Simulation summary

Formula	Symmetry	Case	Theory	Remark	Result	expt.
TlZnSbSe3	P21/m, #11	-	r²SCAN+rVV10	-	mean atoms-in-molecules (AIM) charge on Tl 0.59 e; mean atoms-in-molecules (AIM) charge on Zn 0.77 e; mean atoms-in-molecules (AIM) charge on Sb 1.04 e; mean atoms-in-molecules (AIM) charge on Se -0.80 e	-
NiTaO4 (nickel tantalum oxide)	P2/c, #13	-	r²SCAN+U	-	bandgap pressure coefficient αP 18.7 meV/GPa; calculated hydrostatic deformation potential of the gap (dE_g/dlnV) -3.49 eV; calculated rate of change of the minimum vertical gap with the natural logarithm of volume -3.57 eV; logarithmic volume derivative of the magnetic moment 2.33; K 187 GPa	-
HfRhCu2	I4/mmm	-	r²SCAN	metallic, and in good metals electrons carry most of the heat	Pugh's ductility index (B/G) 2.96; longitudinal sound velocity 4.68 km s⁻¹; sound velocity vT (shear mode) 2.26 km s⁻¹; vm 2.54 km s⁻¹; θ_Debye 312 K; minimum lattice thermal conductivity κ_min 0.87 W/m-K	-
CeCm(PO4)2	I-4m2, #119	-	r²SCAN+U	-	shortest P–O distance 1.54 Å; closest curium–oxygen separation 2.42 Å; shortest Ce–O distance 2.43 Å	-
SmCuGa3	I4mm	-	r²SCAN	-	cell volume per atom 18.0 Å3/atom	volume = 18.13 Å³/atom (293 K, diffraction)
Cs3TaCl7	P4/mbm	-	r²SCAN+rVV10	-	average Bader volume of Cs 38.7 Å3; average Bader volume of Ta 12.0 Å3; average Bader volume of Cl 32.8 Å3	-
NaSn2Cl5 (sodium tin chloride)	Pnnm, #58	-	r²SCAN+rVV10	-	Pugh's ductility index (B/G) 1.73; longitudinal sound velocity 3.03 km s⁻¹; sound velocity vT (shear mode) 1.73 km s⁻¹; vm 1.92 km s⁻¹; θ_Debye 193 K; minimum lattice thermal conductivity κ_min 0.41 W/m-K	-
La2Ru2Sn intermetallic	C2/c, #15	Mössbauer hyperfine parameters of 99Ru	r²SCAN	-	Ru IS vs. Ru metal 0.01 mm/s; Ru quadrupole coupling constant -0.08 mm/s; Ru-site Vzz -0.98 ×10²¹ V/m²; asymmetry parameter η of the Ru EFG tensor 0.88	-
Co3Te8 (cobalt telluride)	R-3, #148	-	r²SCAN	-	cell volume per atom 23.5 Å3/atom	-
Co7Ir intermetallic	Fm-3m, #225	-	r²SCAN	-	interband ε2 at 3 eV 17; interband ε2 at 5 eV 5.2	-
Sr4Nb2O9 (strontium niobium oxide)	P63/m, #176	-	r²SCAN shifted to the HSE06 gap	-	zero-frequency electronic refractive index 1.90; ε∞ 3.62; optical constant n at 589 nm 1.94; optical anisotropy Δn in the long-wavelength limit 0.089; birefringence at 589 nm 0.097; Abbe number 37	-
sodium trichloride (NaCl3)	Pnma, #62	-	r²SCAN shifted to the HSE06 gap	-	optical absorption edge at 1 μm⁻¹ (direct transitions only) 4.07 eV; calculated optical absorption onset relative to Eg 0.12 eV; optical absorption edge at 10 μm⁻¹ (direct transitions only) 4.12 eV; linear absorption coefficient (direct transitions, 589 nm) 0.00 per μm; photovoltaic efficiency limit of a 0.5 μm film from direct optical transitions 0.0 %	-
ZrPdAuGa intermetallic	F-43m, #216	Mössbauer hyperfine parameters of 197Au	r²SCAN	-	QS(Au) 0.00 mm/s	-
La4GeBi2	I-42d, #122	-	r²SCAN+rVV10	-	La-site Vzz 6.22 ×10²¹ V/m²; asymmetry parameter η of the La EFG tensor 1; La quadrupolar coupling constant CQ (absolute value) 31.0 MHz; highest La NQR frequency 5.92 MHz; Ge-site Vzz 6.39 ×10²¹ V/m²; asymmetry parameter η of the Ge EFG tensor 0.00	-
Pd2AgZn2 intermetallic	P4/mbm, #127	-	r²SCAN	-	cell volume per atom 15.1 Å3/atom	-
Cm2PoS2	P-3m1, #164	-	r²SCAN+rVV10	-	abs(ms) on Cm (SOC) 6.51 Bohr magnetons	-
CaAu2Si	Cmcm	-	r²SCAN	-	real relative permittivity (n² − k²) at 633 nm -3.4; ε″(633 nm) 9.2	-
GeV2S4	C2/m	-	r²SCAN	-	Ge 4s PDOS per atom integrated over occupied states 1.8; occupied Ge 4s band centre relative to EF -7.01 eV; Ge 4p PDOS per atom integrated over occupied states 1.8; V 3d PDOS per atom integrated over occupied states 3.7; occupied V 3d band centre relative to EF -2.05 eV; S 3p PDOS per atom integrated over occupied states 4.6	-
BaRh2In9	P6/mmm	-	r²SCAN	-	reflectivity (450 nm) 60 %; reflectivity (550 nm) 65 %; reflectivity (633 nm) 64 %; reflectivity (650 nm) 64 %	-
Ti6CoNi	I4/mmm	-	r²SCAN	-	electronic density of states at the Fermi level N(EF) 0.85 per eV per atom	-
BaAgAuSb2	I-4m2	-	r²SCAN+rVV10	-	Sb-site Vzz 27.3 ×10²¹ V/m²; asymmetry parameter η of the Sb EFG tensor 0.67; Sb quadrupolar coupling constant CQ (absolute value) 359 MHz; highest Sb NQR frequency 100 MHz	-
CoInF5	C2/c	-	HSE	-	largest sphere-integrated Co moment magnitude 2.64 Bohr magnetons	-
Na2SrTa2O7 (sodium strontium tantalum oxide)	I4/mmm, #139	-	r²SCAN	-	shortest Ta–O distance 1.84 Å; shortest Na–O distance 2.25 Å; shortest Sr–O distance 2.76 Å	-
Hf4CP2N	P-3m1, #164	-	r²SCAN	-	intraband plasma frequency 3.94 eV; root mean square (RMS) electron velocity on the Fermi surface 5.20 ×10⁵ m/s; product of electrical resistivity ρ and carrier mean free path λ 17.1 ×10⁻¹⁶ Ω m²; ωp,min 2.61 eV; ħω_p (max) 4.47 eV; resistivity–mean free path product along the best axis 13.7 ×10⁻¹⁶ Ω m²	-
LiAg2RhBr6 (lithium silver rhodium bromide)	R3, #146	-	r²SCAN+rVV10 shifted to the HSE06 gap	-	zero-frequency electronic refractive index 2.28; ε∞ 5.21; optical constant n at 589 nm 2.57; optical anisotropy Δn in the long-wavelength limit 0.024; birefringence at 589 nm 0.067; optical absorption edge at 1 μm⁻¹ (direct transitions only) 2.33 eV	-
K2Fe4Cm2O11	Cmmm, #65	-	r²SCAN+U	-	total magnetization 0.00 μB per formula unit	-
yttrium borate (YBO3)	R-3c, #167	-	r²SCAN	-	O-site Vzz -5.60 ×10²¹ V/m²; asymmetry parameter η of the O EFG tensor 0.91; O quadrupolar coupling constant CQ (absolute value) 3.47 MHz; highest O NQR frequency 0.931 MHz	-
YIrP (yttrium iridium phosphide)	P63/mmc, #194	-	r²SCAN	-	mean atoms-in-molecules (AIM) charge on Y 1.84 e; mean atoms-in-molecules (AIM) charge on Ir -1.24 e; mean atoms-in-molecules (AIM) charge on P -0.60 e	-
PdPt2B	Imma	-	r²SCAN	-	average Bader volume of Pd 15.0 Å3; average Bader volume of Pt 16.7 Å3; average Bader volume of B 5.8 Å3	-
Ba2ZnSnSe5 (barium zinc tin selenide)	Cmc21, #36	-	r²SCAN+rVV10	-	DOS effective mass md* of the conduction band 0.22 m0; effective density of states in the conduction band at 300 K 2.6e+18 cm^-3; spacing of the two lowest CBs 0.46 eV; effective hole mass 0.68 m0; mh* (DOS) 0.82 m0; Nv at 300 K 1.9e+19 cm^-3	-
Y2Cu6Zn intermetallic	P-3m1, #164	-	r²SCAN	-	electronic density of states at the Fermi level N(EF) 0.49 per eV per atom	-
TiTaC2 (titanium tantalum carbide)	R-3m, #166	-	r²SCAN	-	partial DOS of Ti 3d states at EF per eV and Ti atom 0.44; partial DOS of Ta 5d states at EF per eV and Ta atom 0.37; partial DOS of C 2p states at EF per eV and C atom 0.14	-